| crystal | symmetry | system | functional | remark | result | measured |
|---|---|---|---|---|---|---|
| Y$_{3}$RhNi (010) surface | P2$_{1}$/m, No. 11 | 5.9 Å film | PBEsol | - | surface formation energy 1.25 J m⁻² | - |
| SnGe | P63/mmc | (10-11) surface, 10.9 Å film, hydrogen-capped | HSE06 | doubtful: it includes the strain energy of another functional's geometry | surface formation energy with respect to the bulk and H$_{2}$ molecules 0.378 J m⁻² | - |
| Hf$_{2}$Si | I4/mcm, No. 140 | $\mathrm{Ga_{Hf}}$, 1 in 16 | LDA | - | density of electronic states g(E) within roughly 0.4 eV on either side of the Fermi level 0.544 states/eV per atom | - |
| Ca$_{2}$ScPd$_{4}$Ge$_{3}$ | P$\bar{4}$m2, No. 115 | - | AM05 | doubtful: it includes the strain energy of another functional's geometry | formation energy -0.76 eV per atom | - |
| RuAl2 | Fddd, No. 70 | Ru-site Cl, substitution level 1/8 | N12-SX | doubtful | net spin magnetic moment per cell 0.499 μ_B; maximum local spin moment 0.083 μ_B | - |
| BaCa$_{3}$Al$_{8}$ | Cm, No. 8 | $\mathrm{Ca_{i}}^{0}$, 36-atom cell, from the pure elements | PBEsol | - | E$_{form}$ 3.58 eV | - |
| SrRuSn$_{3}$ (100) surface | I4mm, No. 107 | 9.6 Å film | r2SCAN | - | density of electronic states g(E) within roughly 0.2 eV on either side of the Fermi level 0.645 states/eV per atom | - |
| GeSiC | Cm, No. 8 | $\mathrm{Vac_{Si}}^{0}$ (next to 1 C), 36-atom cell, from the pure elements | r2SCAN+SOC | doubtful: it includes the strain energy of another functional's geometry | E$_{form}$ 1.14 eV | - |
| KNa$_{2}$VO$_{4}$ (100) surface | I$\bar{4}$2m, No. 121 | 14.3 Å film | HSE06 | - | E$_{vac}$ − E$_{VBM}$ 7.06 eV | - |
| K$_{3}$H$_{2}$F | I4/mmm, No. 139 | $\mathrm{Cl_{F}}$, 1 in 9 | LDA | - | calculated width of the largest electronic gap close to E$_{F}$ 3.574 eV; calculated energy gap between occupied and unoccupied states 3.574 eV | - |
| CoNiCu$_{2}$ | P3m1, No. 156 | $\mathrm{Vac_{Ni}}^{0}$, 36-atom cell | r2SCAN+rVV10 | doubtful | net spin magnetic moment per cell 22.07 μ_B | - |
| Ta$_{4}$Co$_{5}$ | - | (100) surface slab, about 12 Å thick ({110} on the underlying cubic axes), with Ni for the outermost Co | PBEsol | - | ⟨d$_{NN}$⟩ 2.495 angstrom; separation of the outermost nuclei along the surface normal 10.70 angstrom; substituent–host nearest-neighbor distance in the film 2.487 angstrom | - |
| HfP2S6 | Fdd2 | Te substituting for P, 1 in 8 | r2SCAN+D3(BJ)-ATM | doubtful: it relaxed to a cell whose proportions differ from the given one's by over 8% | ΔE$_{sub}$ 2.91 eV | - |
| SnPtSSe$_{3}$ | Cm, No. 8 | - | HSE06+D3 | - | a 13.17 angstrom; length of lattice vector b 3.717 angstrom; c lattice constant 6.413 angstrom; ρ$_{calc}$ 6.909 g/cm³; ⟨d$_{NN}$⟩ 2.476 angstrom; β (conventional cell) 116.8 deg | - |
| ScTiPd$_{2}$ | P4/mmm, No. 123 | $\mathrm{Vac_{Sc}}^{0}$, 32-atom cell, from the pure elements | r2SCAN+rVV10+SOC | doubtful: it includes the strain energy of another functional's geometry | E$_{form}$ 1.74 eV | - |
| HfGe$_{3}$O$_{8}$ | C2/m, No. 12 | $\mathrm{In_{Ge}}$ (site 2 of 2), 1 in 9 | r2SCAN+D3(BJ) | - | ΔE$_{sub}$ 2.26 eV | - |
| In$_{2}$ZrTe$_{3}$ (010) surface | C2/m, No. 12 | 12.8 Å film | r2SCAN | - | E$_{vac}$ − E$_{CBM}$ 4.35 eV | - |
| ZrSiC$_{2}$ | P3m1, No. 156 | $\mathrm{Vac_{Si}}^{0}$, 36-atom cell | DD-r2SCANH | - | calculated width of the largest electronic gap close to E$_{F}$ 1.008 eV; calculated energy gap between occupied and unoccupied states 0.218 eV | - |
| Ba$_{2}$AgZn$_{4}$Ge$_{3}$ | P$\bar{4}$m2, No. 115 | - | PBEsol | - | density of electronic states g(E) within roughly 0.4 eV on either side of the Fermi level 0.343 states/eV per atom | - |
| Ca3N | P63/mcm | O substituting for N, 1 in 6 | LDA | - | density of electronic states g(E) within roughly 0.4 eV on either side of the Fermi level 0.611 states/eV per atom | - |
| TiNiP (001) surface | Pnma, No. 62 | 3.4 Å film | HSE06 | - | calculated band gap 0.00 eV | - |
| Cs2NiCl5 | I4mm | - | r2SCAN50 | - | total magnetic moment per atom 0.12 Bohr magnetons per atom | - |
| Ta$_{2}$NbB$_{6}$ | P$\bar{3}$1m, No. 162 | $\mathrm{Pb_{Ta}}$, 1 in 6 | PBEsol | - | ΔE$_{sub}$ 7.97 eV | - |
| Ag$_{8}$Sb (100) surface | I4/mmm, No. 139 | 13.0 Å film | HSE06 | - | work function Φ 4.02 eV | - |
| SrSiO3 | Pna21 | - | HSE06 | - | volume per atom 17.2 Å³/atom | SrSiO3 (C2/c): volume 14.87 Å³/atom (293 K, diffraction) |
| Pt (110) surface | I4/mmm, No. 139 | 16.6 Å film | PBEsol | - | work function Φ 5.69 eV | Pt (Fm-3m): work function 5.4 eV ((110) face) |
| BaN6 | P21/m | As substituting for N (site 5 of 6), 1 in 48 | HSE06 | doubtful: two programs disagree under PBEsol | ΔE$_{sub}$ 3.28 eV | - |
| Co$_{2}$NbGe$_{2}$ | I4/mmm, No. 139 | - | HSE06 | - | calculated band gap 0.00 eV | - |
| CaPd$_{4}$Au$_{8}$ | C2/m, No. 12 | $\mathrm{Au_{i}}^{0}$, 26-atom cell | HSE06 | - | density of electronic states g(E) within roughly 0.4 eV on either side of the Fermi level 0.264 states/eV per atom | - |
| TaPd$_{7}$ | C2/m, No. 12 | - | HSE06 | - | density of electronic states g(E) within roughly 0.4 eV on either side of the Fermi level 0.306 states/eV per atom | - |
| GeSi$_{2}$ | Fmmm, No. 69 | $\mathrm{In_{Ge}}$ (next to 2 Ge and 2 Si), 1 in 12 | r2SCAN | doubtful | ΔE$_{sub}$ 0.86 eV | - |
| TaIr | P4/mmm | - | HSE06 | - | density of electronic states g(E) within roughly 0.4 eV on either side of the Fermi level 0.613 states/eV per atom | - |